Experimentally, WCo3 (P63/mmc) has a volume of 11.69 Å³/atom (diffraction). When WCo₃ (P6̄m2) is calculated with r2SCAN, the atomic volume is 12.3 Å³ per atom.